r2SCAN+U gives LaBiO<sub>3</sub> (space group C2/m, #12) an average volume per atom of 18 Å³ per atom.
r2SCAN meta-GGA predicts that the (10-10) surface of Ti4AlO2 (space group P63/mmc) has a surface formation energy of 1.8 J m⁻².
r2SCAN meta-GGA gives LaBiO<sub>4</sub> (space group C2/c, #15) an average volume per atom of 15 Å³ per atom.
r2SCAN meta-GGA gives Sr<sub>6</sub>PbGeO<sub>2</sub> (space group Fm-3m, #225) a computed lowest direct bandgap of 0.09 eV.
r2SCAN+rVV10 predicts that HgSn<sub>10</sub>As<sub>30</sub> (space group R-3m, #166) (remark: with most of the surface rearranged) has a Wulff-averaged surface energy of 0.41 J m⁻², a Wulff area ratio A<sub>hkl</sub>/A<sub>total</sub> for the dominant form of 47 %, a flatness of the Wulff construction of 2.23, an elongation of the Wulff shape of 1, an equilibrium crystal shape (ECS) sphericity Ψ of 0.81 and a formation energy at a particle size of 5 nm of 0.064 eV/atom.
r2SCAN meta-GGA gives the (112) CaIrZn surface (space group Cmcm, #63) a surface formation energy of 1.2 J m⁻².
r2SCAN+U gives Ba<sub>2</sub>NiTiO<sub>6</sub> (space group P-3m1, #164) a modulus of elasticity in shear of 35 GPa and an elastic modulus of 94 GPa.
r2SCAN meta-GGA predicts that the (101) cristobalite-type GeO<sub>2</sub> surface (space group P4<sub>1</sub>2<sub>1</sub>2, #92) has an E<sub>vac</sub> − E<sub>VBM</sub> of 7.9 eV.
G₀W₀@r2SCAN predicts that Bi2SbO6 (space group C2/c) (start: r²SCAN) has a G0W0-corrected r2SCAN minimum direct band gap of 3.14 eV and an offset of the smallest direct gap above the band gap in G0W0 starting from r2SCAN of 0.00 eV.
r2SCAN meta-GGA predicts that Ta<sub>4</sub>Nb<sub>12</sub>C<sub>15</sub> (space group P3m1, #156) has a modulus of elasticity in shear of 185 GPa and an elastic modulus of 460 GPa.
DFT (PBEsol) gives the (01-11) Co<sub>2</sub>GaGe<sub>2</sub> surface (space group P-3m1, #164) (NSP calculation) a work function Φ of 4.6 eV.
r2SCAN meta-GGA gives the (001) Li<sub>2</sub>Sc<sub>3</sub>Zr<sub>5</sub>N<sub>9</sub> surface (space group P2/m, #10) a surface formation energy of 0.5 J m⁻².
r2SCAN+rVV10 gives LiAg<sub>2</sub>SbS<sub>4</sub> (space group I-4, #82) a formation enthalpy of -0.4 eV/atom.
r2SCAN+rVV10 gives B<sub>29</sub>C<sub>14</sub>N<sub>29</sub> (space group Cm, #8) an average volume per atom of 9 Å³ per atom.
HSE06 hybrid DFT gives HgGa2O4 (space group C2/m) a computed lowest direct bandgap of 3.37 eV and a bandgap calculated with spin–orbit coupling (SOC) of 3.41 eV.
r2SCAN meta-GGA predicts that Ca8Ga15AlO32 (space group Pm) has a magnetic moment per atom of 0.0 Bohr magnetons per atom.
HSE06 hybrid DFT gives BAs3O6 (space group P-1) a formation enthalpy of -1.5 eV/atom.
r2SCAN meta-GGA predicts that Sc<sub>3</sub>InO<sub>6</sub> (space group R3, #146) has an optical permittivity ε<sub>opt</sub> of 4.35, a wavenumber of the lowest optical phonon at the Γ point of 168 cm⁻¹ and a maximum zone-center phonon frequency with LO-TO splitting of 701 cm⁻¹.
Experiment gives MnWO4 (P2/c) an ordered moment of 4.5 μB (wolframite, monoclinic P2/c, for Mn, 9 K, neutron diffraction). r2SCAN meta-GGA gives huebnerite manganese(II) tungstate a largest atomic magnetic moment of 4.08 μ_B, a saturation magnetization of 0.00 T and an energy change from FM to the most stable non-FM ordering of -22 meV per magnetic atom.
r2SCAN meta-GGA predicts that η-Mo<sub>3</sub>Co<sub>3</sub>N has a formation enthalpy of -0.1 eV/atom.
an estimate of Ce³⁺'s light (r2SCAN+U ΔSCF and a learned potential's force constants) predicts that KLuO2 (space group R-3m) has an estimated Stokes shift for trivalent cerium of 0.25 eV and an estimated bandwidth of each component of the Ce³⁺ emission doublet at 300 K of 213 meV.
r2SCAN meta-GGA predicts that the (110) NbZn<sub>2</sub>Al surface (space group P4/mmm, #123) has a surface formation energy of 2.1 J m⁻².
r2SCAN meta-GGA gives FeWN<sub>2</sub> (space group P6<sub>3</sub>mc, #186) a bulk modulus of 299 GPa.
derived from a search for surface states (r2SCAN) predicts that ordered BaGe<sub>1.25</sub>Si<sub>0.75</sub>O<sub>5</sub> (space group P1, #1) (remark: a learned potential puts a cut that couldn't be used 0.34 J/m² lower) has a semi-local surface gap normalised to the bulk value, E<sub>g</sub>,surf/E<sub>g</sub>,bulk of 67 %.